Simulation summary

Compound & Space group & System & experimental value & Method & Remark & Result \\
\hline
Mn8CN & Fm-3m & - & - & r2SCAN+SOC & - & density of states within about 0.2 eV of the Fermi level 0.827 states/eV per atom; largest spin moment on one atom 3.968 μB; largest orbital moment on one atom, in size 0.002 μB \\
magnesium telluride & P4_2/mnm & - & - & DFT (r2SCAN) & without LO-TO splitting & top optical phonon 278 cm-1 \\
CuIrGeS4 & Imma & - & - & hybrid DFT (HSE06) & - & calculated smallest direct gap 1.425 eV \\
TlPbGaCl6 & P3 & - & - & PET-MAD-S 1.6 (machine-learned potential) & - & lowest optical phonon at the zone centre (negative if imaginary) 20.30 cm⁻¹ \\
Y2InCu3O6 & C2/m & at 12 GPa & - & hybrid DFT (HSE06) & - & calculated smallest direct gap 3.518 eV \\
vanadium dioxide(R) & - & [110] axis strained by +2%, remaining dimensions unchanged & unstrained VO2 (low-temperature phase, P21/c): highest zone-centre phonon = 710 cm⁻¹ (infrared-active, E perpendicular to a_m, infrared spectroscopy) & DFT (r2SCAN) & without LO-TO splitting & top optical phonon 618 cm-1 \\
Cs2Rb2OAt2 & I4/mmm & - & - & PBE0 & - & bulk modulus 10 GPa \\
CsScGeBr6 & P312 & - & - & DFT (r2SCAN) & without LO-TO splitting & top optical phonon 253 cm-1 \\
Sc2HfN2 & Immm & - & - & TM & - & density of states within about 0.4 eV of the Fermi level 0.461 states/eV per atom \\
MoAgNi2 & I4/mmm & - & - & HISS & - & calculated band gap 0.00 eV \\
K2TaRuO6 & Fm-3m & - & - & MACE-MPA-0 (machine-learned potential) & - & volume 12.7 Å³/atom \\
LiCu3 & Pm-3m & +3.6% [110]/[001] shear strain & - & DFT (r2SCAN) & - & lowest optical phonon at the zone centre (negative if imaginary) 169.2 cm⁻¹ \\
PdAl & R-3m & - & - & EAM (force field) & - & volume 16.1 Å³/atom \\
L1₂-ordered Pd3Ag & - & - & - & EAM (force field) & - & volume 15.2 Å³/atom \\
Zn4SiGeO8 & F-43m & - & - & rigid-ion Morse (force field) & - & lowest optical phonon at the zone centre (negative if imaginary) 143.1 cm⁻¹ \\
MnSeTe & P3m1 & - & - & mBEEF & - & net moment 1.02 μB/atom \\
Mg2Cd3Te5 & I-4m2 & uniaxial strain ε = +2.4% along [100] & Cd0.6Mg0.4Te (alloy, F-43m): band gap = 2.35 eV (film, 5 K) & hybrid DFT (HSE06) & - & calculated smallest direct gap 2.051 eV \\
Sr4H3F5 & P-43m & - & - & DFT (PBEsol) & - & energy of formation -2.68 eV/atom \\
α-titanium & - & -2.4% (10-10) biaxial strain & - & PET-MAD-S 1.6 (machine-learned potential) & without LO-TO splitting & top optical phonon 203 cm-1 \\
YRuGa5 & P4/mmm & - & - & DFT (PBEsol) & - & energy of formation -0.51 eV/atom \\
SrMgZnN2 & I4mm & - & - & DFT (PBEsol) & - & density of states within about 0.2 eV of the Fermi level 0.036 states/eV per atom \\
LuAlCl6 & C2 & - & - & HSE06+D3 & - & lattice constant a 6.372 Å; lattice constant b 11.04 Å; lattice constant c 6.412 Å; density 3.235 g/cm³; mean distance to the nearest neighbour 2.364 Å; β of the conventional cell 109.3 ° \\
Sr2FeTaO6 & Fm-3m & - & Sr2FeTaO6 (P21/c): volume = 12.57 Å³/atom (diffraction) & DFT (PBEsol) & not the ground state & volume 12.4 Å³/atom \\
Ni5Sn & Cmmm & - & - & DFT (PBEsol) & - & bulk modulus 202 GPa \\